Calculated properties

[r²SCAN] V4Pd3CaO12 (Im-3, No. 204), molybdenum substitutional on vanadium (Mo(V)), substitution level 1/8: unit-cell edge length a = 7.427 Å, ⟨d_NN⟩ (dopant site, 6-fold coordination) = 1.947 Å, volume change per atom = 1.529 %
[r²SCAN] Ga2InAsSb2 (Imm2, No. 44), silicon substitutional on arsenic (Si(As)), dopant: Si, 11.1%: unit-cell edge length a = 4.323 Å, b-axis lattice constant = 12.92 Å, c-axis length = 6.139 Å, ⟨d_NN⟩ (dopant site, 4-fold coordination) = 2.479 Å, volume change per atom = -0.219 %
[r²SCAN] SnSrK2Br6 (R3, No. 146), gallium substitutional on tin (Ga(Sn)), substitution level 1/4: unit-cell edge length a = 7.993 Å, c-axis length = 20.16 Å, ⟨d_NN⟩ (dopant site, 6-fold coordination) = 2.800 Å, volume change per atom = -2.055 %
[PBEsol] Pd3PtSb (C2/m, No. 12): unit-cell edge length a = 8.971 Å, b-axis lattice constant = 4.034 Å, c-axis length = 8.812 Å
[PBEsol] CoNa2Se2 (Ibam, No. 72), chromium substitutional on cobalt (Cr(Co)), substitution level 1/6 (remark: not the ground state): unit-cell edge length a = 6.421 Å, b-axis lattice constant = 11.87 Å, c-axis length = 5.693 Å, ⟨d_NN⟩ (dopant site, 4-fold coordination) = 2.318 Å, volume change per atom = -0.313 %
[HSE06] magnesium metasilicate perovskite, tungsten substitutional on magnesium (W(Mg)), substitution level 1/8: unit-cell edge length a = 4.987 Å, b-axis lattice constant = 6.997 Å, c-axis length = 4.849 Å, volume change per atom = 4.665 %
[r²SCAN] rubidium hexafluorogermanate (P6_3mc, No. 186): unit-cell edge length a = 5.929 Å, c-axis length = 9.629 Å [measured: a = 5.94, c = 9.63 Å (hexagonal, Rb2MnF6 type)]
[r²SCAN] D019 SnTi3 (P6_3/mmc, No. 194), copper substitutional on tin (Cu(Sn)), substitution level 1/6: unit-cell edge length a = 5.841 Å, c-axis length = 4.732 Å, ⟨d_NN⟩ (dopant site, 12-fold coordination) = 2.862 Å, volume change per atom = -1.978 %
[r²SCAN] Si4CGe3 (C2, No. 5), arsenic substitutional on germanium (As(Ge)) (site 3 of 3), substitution level 1/24: unit-cell edge length a = 11.67 Å, b-axis lattice constant = 5.252 Å, c-axis length = 10.41 Å, ⟨d_NN⟩ (dopant site, 4-fold coordination) = 2.434 Å, volume change per atom = -0.168 %
[r²SCAN] AlAu2Ca (P6_3/mmc, No. 194): unit-cell edge length a = 4.454 Å, c-axis length = 9.730 Å
[r²SCAN] Pd3PtCa2Si4 (C222, No. 21), germanium substitutional on silicon (Ge(Si)) (site 3 of 3), substitution level 1/12: unit-cell edge length a = 5.845 Å, b-axis lattice constant = 5.886 Å, c-axis length = 10.17 Å, ⟨d_NN⟩ (dopant site, 5-fold coordination) = 2.549 Å, volume change per atom = 0.641 %
[r²SCAN] Mo3Se4 (R-3, No. 148), carbon substitutional on selenium (C(Se)) (3-fold site), substitution level 1/16: unit-cell edge length a = 9.839 Å, c-axis length = 11.29 Å, ⟨d_NN⟩ (dopant site, 3-fold coordination) = 1.950 Å, volume change per atom = 0.892 %
[r²SCAN] WSTe, molybdenum substitutional on tungsten (Mo(W)) (6-fold site) in a sheet, substitution level 1/12: unit-cell edge length a = 3.371 Å, b-axis lattice constant = 5.798 Å, vertical distance between the top and bottom atoms = 3.681 Å, ⟨d_NN⟩ (dopant site, 6-fold coordination) = 2.534 Å, ΔA_atom/A_atom = 0.067 %
[r²SCAN] CdZn5S3Se3 (Cm), Al substituting for Zn (site 3 of 5), 1 in 15: unit-cell edge length a = 14.70 Å, b-axis lattice constant = 3.969 Å, c-axis length = 9.506 Å, ⟨d_NN⟩ (dopant site, 4-fold coordination) = 2.378 Å, volume change per atom = 1.070 %
[r²SCAN] CuPtSrAs2 (P4/nmm, No. 129): unit-cell edge length a = 4.396 Å, c-axis length = 10.10 Å, mass density = 8.438 g/cc, mean NN distance = 2.688 Å, minimum distance between any two atoms = 2.519 Å
[r²SCAN] SnCdAsSb (I2_12_12_1, No. 24), phosphorus substitutional on antimony (P(Sb)), dopant: P, 12.5%: unit-cell edge length a = 6.300 Å, b-axis lattice constant = 6.353 Å, c-axis length = 12.38 Å, ⟨d_NN⟩ (dopant site, 4-fold coordination) = 2.581 Å, volume change per atom = -1.948 %
[HSE06] ordered PbS0.2Se0.8 (P-1, No. 2): unit-cell edge length a = 4.334 Å, b-axis lattice constant = 7.506 Å, c-axis length = 9.693 Å, mass density = 7.984 g/cc, mean NN distance = 3.040 Å, average distance between S and its 6 nearest neighbours = 3.014 Å
[r²SCAN] SnGe4Si9 (R3m, No. 160): unit-cell edge length a = 3.942 Å, c-axis length = 67.89 Å
[PBEsol] CoMoV2 (Fm-3m, No. 225), titanium substitutional on vanadium (Ti(V)), substitution level 1/16: unit-cell edge length a = 5.892 Å, ⟨d_NN⟩ (dopant site, 8-fold coordination) = 2.572 Å, volume change per atom = 0.470 %
[r²SCAN] Y2ZrInC (P4/mmm): unit-cell edge length a = 4.879 Å, c-axis length = 4.626 Å
[r2SCAN+D3(BJ)] ordered SnS1.6Se0.4 (P-3m1, No. 164): unit-cell edge length a = 3.692 Å, c-axis length = 30.05 Å
[PBEsol] silver gallium telluride (I-42d, No. 122): unit-cell edge length a = 6.276 Å, c-axis length = 12.11 Å [measured: a = 6.301, c = 11.96 Å (chalcopyrite, 298 K)]
[r²SCAN] Nb20Ta11ScC16 (P3m1, No. 156): unit-cell edge length a = 6.255 Å, c-axis length = 19.92 Å
[r²SCAN] GaAl5As4Sb2 (P2), Se substituting for As (site 3 of 3), 12.5% Se: unit-cell edge length a = 5.868 Å, b-axis lattice constant = 5.876 Å, c-axis length = 9.175 Å, ⟨d_NN⟩ (dopant site, 4-fold coordination) = 2.565 Å, volume change per atom = 0.649 %
[r²SCAN] Zn2Ca2Sr (C2/m, No. 12): unit-cell edge length a = 4.427 Å, b-axis lattice constant = 16.60 Å, c-axis length = 4.331 Å
[r²SCAN] Pb8S3Se4Te (P4/mmm): unit-cell edge length a = 4.365 Å, c-axis length = 24.52 Å
[r²SCAN] orthorhombic barium orthosilicate, gallium substitutional on silicon (Ga(Si)), substitution level 1/4: unit-cell edge length a = 7.570 Å, b-axis lattice constant = 5.773 Å, c-axis length = 10.40 Å, ⟨d_NN⟩ (dopant site, 4-fold coordination) = 1.833 Å, volume change per atom = 1.562 %
[r²SCAN] In7P2As4Sb (Cm, No. 8), lead substitutional on indium (Pb(In)) (site 7 of 7), substitution level 1/21: unit-cell edge length a = 7.520 Å, b-axis lattice constant = 4.343 Å, c-axis length = 24.93 Å, ⟨d_NN⟩ (dopant site, 4-fold coordination) = 2.775 Å, volume change per atom = 1.052 %
[r2SCAN+D3(BJ)] 1T-tantalum disulfide, antimony substitutional on tantalum (Sb(Ta)), substitution level 1/9: unit-cell edge length a = 3.422 Å, c-axis length = 5.873 Å, ⟨d_NN⟩ (dopant site, 6-fold coordination) = 2.525 Å, volume change per atom = 2.684 %
[r²SCAN] TiAgScS4 (Imma, No. 74): unit-cell edge length a = 7.287 Å, b-axis lattice constant = 7.555 Å, c-axis length = 10.50 Å
[PBEsol] PuSbTe (P4/nmm, No. 129): unit-cell edge length a = 4.265 Å, c-axis length = 8.797 Å, mass density = 10.24 g/cc, mean NN distance = 3.072 Å, minimum distance between any two atoms = 3.016 Å
[r²SCAN] 4H-germanium (P6_3/mmc, No. 194): unit-cell edge length a = 4.004 Å, c-axis length = 13.14 Å [measured: a = 3.99, c = 13.107 Å (4-layer polytype, powder X-ray diffraction refinement)]